We ran vdW-DF on AlH3 (aluminium hydride) (space group No. 58) (+2% uniaxial strain along [100], other dimensions held) and found that its computed band-gap energy is 3.32 eV. Experimentally, unstrained AlH3 (R-3c) has an optical gap of 3.72 eV (powder, UV-vis diffuse reflectance absorption edge).
We ran BLYP on In3P2Sb (space group No. 44) and found that its computed band-gap energy is 0.00 eV.
We ran r²SCAN+rVV10 on a two-dimensional structure of GaTe (gallium(II) telluride) (-2% biaxial strain in its plane) and found that its valence band maximum below the vacuum level is 5.56 eV.
When NbP (space group P63/mmc) is calculated with GGA-PBE, the incompressibility is 172 GPa. As measured, NbP (I41md) has a bulk modulus of 207 GPa (synchrotron XRD in a diamond anvil cell).
We ran GGA-PBE on IrPtNi6Si8 (space group No. 6) (remark: doubtful: it includes the strain energy of another functional's geometry) and found that its E_form is -0.53 eV atom⁻¹.
We ran HSE on a sheet of WMoS4 (+1% biaxial strain in its plane) and found that its computed lowest direct bandgap is 2.114 eV.
When TiSi2O6 (space group No. 21) (-2% biaxial strain in the (001) plane) is calculated with LDA, the computed band-gap energy is 4.07 eV.
We ran AM05 on ordered MgSn0.5Si0.5O3 (space group No. 8) and found that its E_form is -2.24 eV atom⁻¹.
When TiTaC2 (space group No. 166) is calculated with GGA-PBE, the near-Fermi-level density of states (DOS, window half-width ≈ 0.2 eV) is 0.295 states/eV per atom and the average electron speed at the Fermi level is 6.818 10⁵ m/s.
When SnO2 (stannic oxide) (space group No. 137) is calculated with GGA-PBE, the wavenumber of the lowest-lying optical phonon at the Brillouin zone centre (negative if imaginary) is 35.22 cm⁻¹.
When Ni3In2PBr (space group No. 160) (+2% biaxial strain in the (0001) plane, other dimensions held) is calculated with WC, the near-Fermi-level density of states (DOS, window half-width ≈ 0.2 eV) is 0.465 states/eV per atom.
We ran GGA-PBEsol on LiCaP (space group No. 189) (-1% biaxial strain in the (0001) plane) and found that its strain component in the direction normal to (0001) is 0.461 %.
We ran GGA-PBEsol on BaFe2S3 (space group Cmcm) (+1.5% shear strain between [100] and [001]) and found that its near-Fermi-level density of states (DOS, window half-width ≈ 0.4 eV) is 0.607 states/eV per atom, its E_strain is 0.595 meV per atom and its σ_shear is 0.671 GPa.
When cubic potassium hexabromostannate (space group No. 225) (-1.6% biaxial strain in the (001) plane) is calculated with GGA-PBEsol (remark: doubtful), the mh* (harmonic average over directions) is 0.956 m_0.
We ran WC on δ-WN (space group P-6m2) (+1% biaxial strain in the (0001) plane) and found that its near-Fermi-level density of states (DOS, window half-width ≈ 0.2 eV) is 0.480 states/eV per atom, its average electron speed at the Fermi level is 7.390 10⁵ m/s, its E_strain is 4.171 meV per atom and its direction-averaged in-plane stress σip (positive for tension) is 6.335 GPa.
We ran PET-OMat-S (machine-learned potential) on Sn2Ge5Si5 (space group No. 156) (remark: without LO-TO splitting) and found that its highest phonon wavenumber at q = 0 (without LO–TO splitting) is 430 cm⁻¹.
We ran GGA-PBE on a two-dimensional structure of Sc2SeTe2 (+2% uniaxial strain in its plane, at right angles to a shortest lattice vector) and found that its average nearest-neighbor distance ⟨dNN⟩ is 2.797 angstrom, its geometric thickness (center to center of the outermost atoms) is 6.650 angstrom, its shortest Se–neighbor distance in the first coordination shell is 2.643 angstrom, its distance from Se to its farthest first-shell neighbor is 2.657 angstrom and its in-plane strain perpendicular to the loading direction is -0.450 %.
We ran GGA-PBEsol on CoNiSe2 (space group P-3m1) (+2% biaxial strain in the (0001) plane) and found that its unit cell dimension a is 3.685 angstrom, its c is 4.995 angstrom, its density ρ is 7.790 g/cc, its average nearest-neighbor distance ⟨dNN⟩ is 2.451 angstrom, its shortest Co–neighbor distance in the first coordination shell is 2.435 angstrom and its distance from Co to its farthest first-shell neighbor is 2.498 angstrom.
We ran GFN1-xTB (tight binding) on Ge2Si (space group No. 156) and found that its elastic tensor component C33 is 132.7 GPa, its elastic tensor component C44 is 33.33 GPa, its VRH Poisson's ratio is 0.286, its calculated Vickers hardness (empirical relation) is 5.536 GPa, its polycrystalline longitudinal sound velocity is 5.479 km s⁻¹ and its S-wave velocity of the polycrystalline material is 2.999 km s⁻¹.
We ran HSE06@PBE on RbLiF2 (space group C2/c) (+1% uniaxial strain along [100]) and found that its computed lowest direct bandgap is 8.625 eV.
When Mg2ZnO3 (space group No. 164) (+1% biaxial strain in the (0001) plane) is calculated with rigid-ion Morse (force field), the wavenumber of the lowest-lying optical phonon at the Brillouin zone centre (negative if imaginary) is 152.2 cm⁻¹.
We ran GGA-PBEsol on ordered Cd0.2Hg0.2Zn0.6Te (space group No. 8) (+3% uniaxial strain along [001]) and found that its effective mass of electrons is 0.05 m_0.
When GeSi2O6 (space group No. 5) (+1.2% biaxial strain in the (010) plane) is calculated with GGA-PBE, the distance from Si to its farthest first-shell neighbor is 1.648 angstrom and the strain component in the direction normal to (010) is -0.410 %.
When NaAg4P2 (space group R-3m) is calculated with GGA-PBEsol, the E_form is -0.01 eV atom⁻¹.
When MgCdSn2O6 (space group R3) (+2% biaxial strain in the (0001) plane) is calculated with HSE06@PBE, the computed band-gap energy is 3.07 eV.
We ran GGA-PBEsol on ReMn2Si (space group No. 225) and found that its average electron speed at the Fermi level is 2.776 10⁵ m/s, its Hill shear modulus is 115.8 GPa, its Young's modulus (Voigt–Reuss–Hill average) is 308.8 GPa, its elastic tensor component C11 is 440.2 GPa, its elastic tensor component C12 is 244.2 GPa and its elastic tensor component C44 is 129.4 GPa.
When Rb2Sn2O3 (space group No. 166) (-0.5% biaxial strain in the (0001) plane) is calculated with GGA-PBE, the E_strain is 0.467 meV per atom and the direction-averaged in-plane stress σip (positive for tension) is -0.469 GPa.
When PbRuO3 (space group No. 221) is calculated with PBE+rVV10L, the net magnetization is 0.30 μ_B/atom.
We ran r²SCAN on Cd2Zn4S3Te3 (space group Cm) (+2% biaxial strain in the (001) plane) and found that its distance from Te to its farthest first-shell neighbor is 2.828 angstrom and its strain component in the direction normal to (001) is -2.123 %.
We ran GGA-PBEsol on Ti3CoSi4 (space group No. 6) and found that its near-Fermi-level density of states (DOS, window half-width ≈ 0.2 eV) is 0.583 states/eV per atom.
When Li5NCl2 (space group No. 166) (-1.5% uniaxial strain along [1-100]) is calculated with PET-MAD-S 1.6 (machine-learned potential), the mean atomic volume is 13.5 A^3/atom.
When Ti7C3N4 (space group No. 107) (at 3 GPa) is calculated with GGA-PBEsol, the volumetric change is -1.024 %.